DFT results

LaHBrI (R3m) / vdW-DF-cx / softest optical mode frequency at q = 0 (negative if unstable) 86.87 cm⁻¹
Au2Al2Se3S (P1) / PBEsol / formation energy from the elements -0.54 eV/atom
TiMo4Al3 (I4/mmm), on the lattice of TiCu4Al3 / HSE06 (remark: doubtful: it relaxed to a cell whose proportions differ from the given one's by over 8%) / theoretical VBM–CBM gap 0.00 eV
GeSe (germanium selenide) (P3m1), fixed GeS cell / rVV10 / mean nearest-neighbour distance 2.565 Å / average Se-site bond length (3 nearest neighbors) 2.565 Å
chalcopyrite AgInS2 (I-42d) / HISS / V/N 24.5 A^3/atom; vs measured: volume 24.16 Å³/atom (diffraction)
AlZnSn (P6$_3$mc) / PBEsol / average DOS within approximately ±0.2 eV of the Fermi level 0.348 states/eV per atom / direction-averaged Drude plasma frequency 6.969 eV / ω$_p$ (basal plane) 7.106 eV / Drude plasma energy ħω_p along the c axis 6.686 eV / ⟨ρλ⟩ (orientational average) 11.07 10⁻¹⁶ Ω m² / product of resistivity and electron mean free path in the ab plane 10.69 10⁻¹⁶ Ω m²
V$_2$MoO$_8$ (Cmm2) / r2SCAN (remark: doubtful: two programs disagree under PBEsol) / c-axis lattice parameter 4.145 Å; vs measured: a = 3.62, b = 19.4, c = 4.13 Å (diffraction, on the paper's own axes)
SbAs$_3$N$_4$O$_4$ (P1) / HSE06 / excess enthalpy over a mechanical mixture of Cc SbNO and Cc AsNO 1.837 meV per atom
Ag2AlGaS4 (I-4) / PBEsol+D3(BJ) / longitudinal wave velocity of the polycrystalline aggregate 4.809 km s⁻¹ / aggregate shear-wave velocity V$_S$ 2.027 km s⁻¹ / θ$_D$^el 250.5 K
cuprite copper(I) oxide, uniaxial [110] strain of +1.5% / PBEsol (remark: without LO-TO splitting) / top zone-centre optical mode 655 cm⁻¹; vs measured: unstrained Cu2O (Pn-3m): highest zone-centre phonon 79 meV (Γ4- (Γ15-) mode)
La$_2$CdCuSi$_2$ (P$\bar{6}$m2) / HSE06 / theoretical VBM–CBM gap 0.00 eV
NaIBr$_2$ (R$\bar{3}$m) / PBEsol / theoretical VBM–CBM gap 1.17 eV
cubic boron nitride, uniaxial [111] strain of -0.5% / PBEsol / V/N 5.8 A^3/atom; vs measured: unstrained BN (F-43m): volume 5.91 Å³/atom (diffraction)
GaAlNP (P3m1), uniaxially strained by +4.5% along [0001], zero transverse strain / PBEsol / strain energy E$_s$ 24.20 meV per atom / uniaxial stress (+ tensile, − compressive) 10.64 GPa
SnZnTe$_2$ (R3m) / EV93 / directionally averaged hole effective mass (harmonic mean) 0.261 m₀
LiCu$_6$In (P$\bar{6}$m2) / r2SCAN-L / V/N 13.2 A^3/atom
In$_2$Au$_2$Ag (P$\bar{3}$m1) / revTPSS / average DOS within approximately ±0.2 eV of the Fermi level 0.267 states/eV per atom
Ba$_2$ScAuO$_6$ (Fm$\bar{3}$m) / HSE06 / theoretical VBM–CBM gap 2.94 eV
K$_3$Cu$_3$Sb$_2$ (R$\bar{3}$m) / PET-OMAD-S (machine-learned potential) / Hill shear modulus 10.25 GPa / E$_{VRH}$ 26.54 GPa / elastic modulus C$_{11}$ 35.53 GPa / elastic modulus C$_{12}$ 13.98 GPa / elastic modulus C$_{13}$ 13.56 GPa / elastic modulus C$_{33}$ 41.35 GPa
Al4GaInP6 (#156), -3% biaxial strain in the (0001) plane, other dimensions held / LDA / theoretical lowest direct bandgap 1.618 eV
ZrTiNSe (R3m) / RPA@r2SCAN (remark: doubtful: it includes the strain energy of another functional's geometry) / formation energy from the elements -1.48 eV/atom
Zr$_2$Pd$_4$HgAu (Cmmm) / rev-vdW-DF2 / V/N 17.3 A^3/atom
SrCaCdS$_3$ (C2/c) / r2SCAN / formation energy from the elements -1.86 eV/atom
ordered ZrIn$_{0.5}$Al$_{0.5}$ (P4/mmm), (100) plane strained biaxially by +1%, remaining dimensions unchanged / SCAN / average DOS within approximately ±0.2 eV of the Fermi level 0.620 states/eV per atom / average Fermi velocity 4.326 10⁵ m/s / strain energy E$_s$ 2.903 meV per atom / average in-plane stress (tensile positive) 2.421 GPa